Simulation summary

O₈PbSe₂U (Pmc2₁, No. 26)
functional: r2SCAN
computed bandgap: 2.17 eV

AlPdTi₄ (P4/mmm, No. 123)
functional: r2SCAN
computed bandgap: 0.00 eV

BiLa₃NSe (P2₁/m, No. 11)
functional: r2SCAN+rVV10
computed bandgap: 0.00 eV

BiCaLi (Pnma, No. 62)
functional: HSE06
computed bandgap: 1.04 eV

C2H8N10O2 (P21/c)
functional: HSE06
computed bandgap: 4.29 eV

TaCrAlC (P63mc)
functional: r2SCAN
computed bandgap: 0.00 eV

AgBiGeTe3 (Imm2)
functional: r2SCAN+rVV10
computed bandgap: 0.00 eV

Cl₆ErFr₂K (Fm3̄m, No. 225)
functional: HSE06
remark: 4f levels left out
computed bandgap: 6.42 eV

Cl₆FeInRb (C2, No. 5)
functional: HSE06
computed bandgap: 3.50 eV

AmFr₂O₃ (Cmc2₁, No. 36)
functional: HSE06
computed bandgap: 2.05 eV

Ir₄Sc₃Zr (R3̄m, No. 166)
functional: r2SCAN
computed bandgap: 0.00 eV

Hf₄MnS₈ (R3̄m, No. 166)
functional: HSE06
computed bandgap: 0.00 eV

Y3GaS6 (Cmc21)
functional: HSE06
computed bandgap: 3.09 eV
experimental value: band gap = 2.88 eV (powder, optical absorption edge)

InTaF6 (P1)
functional: HSE06
computed bandgap: 4.85 eV

O₈PtSrV₂ (P3̄m1, No. 164)
functional: HSE06
computed bandgap: 3.41 eV

AcO₆RuZr (P312, No. 149)
functional: r2SCAN
computed bandgap: 1.60 eV

Au₃FrRb₂ (P4/mmm, No. 123)
functional: HSE06
computed bandgap: 0.56 eV

AsBiCa₂Cs₂ (P4mm, No. 99)
functional: HSE06
computed bandgap: 1.83 eV

Ag₆ScZr (C2/m, No. 12)
functional: r2SCAN
computed bandgap: 0.00 eV

ordered Zr₀.₅Ti₀.₅Br₃ (P1̄, No. 2)
functional: HSE06
computed bandgap: 1.54 eV

Bi2MgO5 (Cmcm)
functional: HSE06
computed bandgap: 0.00 eV

Na5PuO5 (C2/m)
functional: HSE06
computed bandgap: 3.16 eV

CsTa3O6(SeO3)2 (P-3m1)
functional: HSE06
computed bandgap: 4.18 eV

Cu2PtO4 (C2/m)
functional: HSE06
computed bandgap: 1.43 eV

Na6CrCl8 (I4/mmm)
functional: HSE06
computed bandgap: 3.15 eV

FePt2Cd (P4/mmm)
functional: HSE06
computed bandgap: 0.00 eV

Ag₃Cl₈Pd (R3̄m, No. 166)
functional: HSE06
computed bandgap: 0.00 eV

C7H3N2NaO6 (P3121)
functional: r2SCAN+rVV10
computed bandgap: 2.26 eV

B₆ReTm₂ (Pbam, No. 55)
functional: r2SCAN
remark: 4f levels left out
computed bandgap: 0.00 eV

AsRuTe (P2₁/c, No. 14)
functional: GW (G0W0@r2SCAN)
computed bandgap: 1.36 eV

Cu₁₉O₄₁Sr₁₉ (Cmmm, No. 65)
functional: r2SCAN
computed bandgap: 0.00 eV

Bi₂O₅Ti (Pnma, No. 62)
functional: HSE06
computed bandgap: 3.74 eV